First-principles data

| Formula | Space group | System | Functional | Result | expt. |
|---|---|---|---|---|---|
| Co$_3$Ni$_3$Cu | Cm | - | DFT-r2SCAN | a 8.281 angstrom; b lattice parameter 2.459 angstrom; length of lattice vector c 7.421 angstrom; mass density 9.207 g cm⁻³; nearest-neighbor distance averaged over all atoms 2.445 angstrom; lattice angle β of the conventional cell 96.22 ° | - |
| Cd$_7$Se$_5$Te$_2$ | R3m | - | DFT-r2SCAN | a 4.426 angstrom; length of lattice vector c 75.86 angstrom; mass density 5.561 g cm⁻³; nearest-neighbor distance averaged over all atoms 2.680 angstrom | - |
| C4H10N4O2 | P-1 | - | HSE06+D3 | a 5.031 angstrom; b lattice parameter 7.881 angstrom; length of lattice vector c 8.973 angstrom; mass density 1.461 g cm⁻³; nearest-neighbor distance averaged over all atoms 1.085 angstrom; minimum distance from N to its nearest neighbors 1.006 angstrom | a = 5.112, b = 7.944, c = 9.247 Å (295 K, X-ray diffraction, on the paper's own axes) |
| CaCu3O4 | Cmmm | -0.5% uniaxial strain along [010] | DFT-r2SCAN | a 5.432 angstrom; b lattice parameter 10.78 angstrom; length of lattice vector c 3.274 angstrom; mass density 5.109 g cm⁻³; nearest-neighbor distance averaged over all atoms 1.987 angstrom; minimum distance from O to its nearest neighbors 1.914 angstrom | - |
| B$_4$NP$_2$As | P3m1 | under 2.5 GPa | DFT-r2SCAN | a 3.099 angstrom; length of lattice vector c 10.24 angstrom; mass density 3.787 g cm⁻³; nearest-neighbor distance averaged over all atoms 1.829 angstrom; minimum distance from P to its nearest neighbors 1.908 angstrom; longest P–neighbour distance in the first coordination sphere 1.969 angstrom | - |
| Mg$_4$ZnHgAs$_4$ | P3m1 | -4.5% uniaxial strain parallel to [0001] | DFT-HSE06 | a 4.257 angstrom; length of lattice vector c 12.97 angstrom; mass density 5.410 g cm⁻³; nearest-neighbor distance averaged over all atoms 2.666 angstrom; minimum distance from Mg to its nearest neighbors 2.585 angstrom; longest Mg–neighbour distance in the first coordination sphere 3.003 angstrom | - |
| ZnS | P63mc | +2.25% uniaxial strain along [1-100] | DFT-r2SCAN | a 3.867 angstrom; length of lattice vector c 49.56 angstrom; mass density 4.098 g cm⁻³; nearest-neighbor distance averaged over all atoms 2.335 angstrom; minimum distance from S to its nearest neighbors 2.334 angstrom; longest S–neighbour distance in the first coordination sphere 2.353 angstrom | unstrained ZnS (16-layer polytype, P63mc): a = 3.82, c = 50.08 Å (diffraction); unstrained ZnS (phase not stated): density = 4.1 g/cm³ (Ag-activated, small amount) |
| HfTaGe | P4/nmm | under 2.5 GPa | DFT-r2SCAN | a 3.810 angstrom; length of lattice vector c 7.412 angstrom; mass density 13.34 g cm⁻³; nearest-neighbor distance averaged over all atoms 2.729 angstrom; minimum distance from Ge to its nearest neighbors 2.742 angstrom; longest Ge–neighbour distance in the first coordination sphere 2.788 angstrom | - |
| Ta2NbW8 | C2/m | at 3 GPa | DFT-r2SCAN | a 16.28 angstrom; b lattice parameter 3.185 angstrom; length of lattice vector c 7.149 angstrom; mass density 17.89 g cm⁻³; nearest-neighbor distance averaged over all atoms 2.747 angstrom; minimum distance from W to its nearest neighbors 2.741 angstrom | - |
| HfPdSi | Pnma | -1.5% isotropic strain within the (001) plane | DFT-r2SCAN | a 6.465 angstrom; b lattice parameter 3.812 angstrom; length of lattice vector c 7.638 angstrom; mass density 11.04 g cm⁻³; nearest-neighbor distance averaged over all atoms 2.546 angstrom; minimum distance from Pd to its nearest neighbors 2.470 angstrom | HfPdSi (Pnma): a = 6.57, b = 3.874, c = 7.565 Å (diffraction, on the paper's own axes) |
| Zr$_2$TiS$_2$Se$_4$ | P3m1 | +2% isotropic strain within the (0001) plane | r²SCAN+D3(BJ) | a 3.746 angstrom; length of lattice vector c 17.86 angstrom; mass density 4.671 g cm⁻³; nearest-neighbor distance averaged over all atoms 2.618 angstrom; minimum distance from S to its nearest neighbors 2.579 angstrom; longest S–neighbour distance in the first coordination sphere 2.580 angstrom | - |
| ScGaNb$_2$O$_8$ | P$\bar{1}$ | +3% isotropic strain within the (010) plane | DFT-r2SCAN | a 4.866 angstrom; b lattice parameter 5.484 angstrom; length of lattice vector c 10.35 angstrom; mass density 5.151 g cm⁻³; nearest-neighbor distance averaged over all atoms 1.951 angstrom; minimum distance from Ga to its nearest neighbors 1.989 angstrom | - |
| Zr$_2$Nb$_2$Ta$_4$SiGe$_3$ | I4mm | +1.6% uniaxial strain parallel to [001] | DFT-r2SCAN | a 5.354 angstrom; length of lattice vector c 15.03 angstrom; mass density 10.32 g cm⁻³; nearest-neighbor distance averaged over all atoms 2.725 angstrom; minimum distance from Ge to its nearest neighbors 2.744 angstrom; longest Ge–neighbour distance in the first coordination sphere 2.811 angstrom | - |
| CsYHgSe$_3$ | Cmcm | +1.5% uniaxial strain parallel to [010] | DFT-HSE06 | a 4.264 angstrom; b lattice parameter 16.52 angstrom; length of lattice vector c 11.08 angstrom; mass density 5.611 g cm⁻³; nearest-neighbor distance averaged over all atoms 2.859 angstrom; minimum distance from Cs to its nearest neighbors 3.725 angstrom | CsYHgSe3 (Cmcm): a = 4.223, b = 15.839, c = 10.997 Å (153 K, diffraction, on the paper's own axes); unstrained CsYHgSe3 (orthorhombic, Cmcm): density = 5.954 g/cm³ (calculated from X-ray cell) |
| elemental silicon | C2/m | - | DFT-HSE06 | a 13.84 angstrom; b lattice parameter 3.843 angstrom; length of lattice vector c 6.330 angstrom; mass density 2.232 g cm⁻³; nearest-neighbor distance averaged over all atoms 2.337 angstrom; lattice angle β of the conventional cell 96.86 ° | Si (cubic, Fd-3m): density = 2.33 g/cm³ (298 K) |
| magnesium metasilicate post-perovskite | Cmcm | - | DFT-r2SCAN | a 2.684 angstrom; b lattice parameter 9.080 angstrom; length of lattice vector c 6.650 angstrom; mass density 4.114 g cm⁻³; nearest-neighbor distance averaged over all atoms 1.843 angstrom | MgSiO3 (enstatite, Pbca): density = 3.2 g/cm³ (approximate value) |
| xenon(IV) fluoride | I4/m | under 2 GPa | HSE06+D3 | a 5.410 angstrom; length of lattice vector c 5.129 angstrom; mass density 4.586 g cm⁻³; nearest-neighbor distance averaged over all atoms 1.947 angstrom; minimum distance from F to its nearest neighbors 1.947 angstrom; longest F–neighbour distance in the first coordination sphere 1.947 angstrom | XeF4 (solid, P21/c) at ambient pressure: density = 4.04 g/cm³ (298 K) |
| CoPtNi$_4$Si$_6$ | Pmm2 | - | DFT-PBEsol | a 3.072 angstrom; b lattice parameter 3.227 angstrom; length of lattice vector c 14.25 angstrom; mass density 7.725 g cm⁻³; nearest-neighbor distance averaged over all atoms 2.309 angstrom | - |
| CsYCl2Br2 | R3m, #160 | - | DFT-r2SCAN | a 5.124 angstrom; length of lattice vector c 27.29 angstrom; mass density 3.632 g cm⁻³; nearest-neighbor distance averaged over all atoms 2.908 angstrom | - |
| NaCl-type neptunium mononitride | - | - | DFT-PBEsol | a 4.796 angstrom; mass density 15.12 g cm⁻³; nearest-neighbor distance averaged over all atoms 2.398 angstrom; shortest Np nearest-neighbor distance 2.398 angstrom | a = 4.89 Å (NaCl type), density = 14.1 g/cm³ (NaCl type) |
| Sr$_2$GaP$_2$O$_8$F$_2$ | P2$_1$/c | - | DFT-r2SCAN | a 8.150 angstrom; b lattice parameter 7.293 angstrom; length of lattice vector c 13.49 angstrom; mass density 4.089 g cm⁻³; nearest-neighbor distance averaged over all atoms 1.729 angstrom; lattice angle β of the conventional cell 106.7 ° | - |
| Mn$_2$CoSn | F$\bar{4}$3m | under 15 GPa | DFT-r2SCAN | a 6.007 angstrom; mass density 8.810 g cm⁻³; nearest-neighbor distance averaged over all atoms 2.601 angstrom; minimum distance from Sn to its nearest neighbors 2.601 angstrom; longest Sn–neighbour distance in the first coordination sphere 2.601 angstrom; relative volume change -9.373 % | Mn2CoSn (F-43m) at ambient pressure: a = 6.059 Å (polycrystal, powder XRD) |
| MoRuIrO$_6$ | P$\bar{3}$m1 | under 6 GPa | DFT-r2SCAN | a 3.467 angstrom; length of lattice vector c 16.53 angstrom; mass density 9.363 g cm⁻³; nearest-neighbor distance averaged over all atoms 2.074 angstrom; minimum distance from Ru to its nearest neighbors 2.053 angstrom; longest Ru–neighbour distance in the first coordination sphere 2.115 angstrom | - |
| ZrPt6Ag | P4/mmm | - | DFT-r2SCAN | a 3.999 angstrom; length of lattice vector c 7.997 angstrom; mass density 17.78 g cm⁻³; nearest-neighbor distance averaged over all atoms 2.819 angstrom; minimum distance from Pt to its nearest neighbors 2.815 angstrom; longest Pt–neighbour distance in the first coordination sphere 2.840 angstrom | - |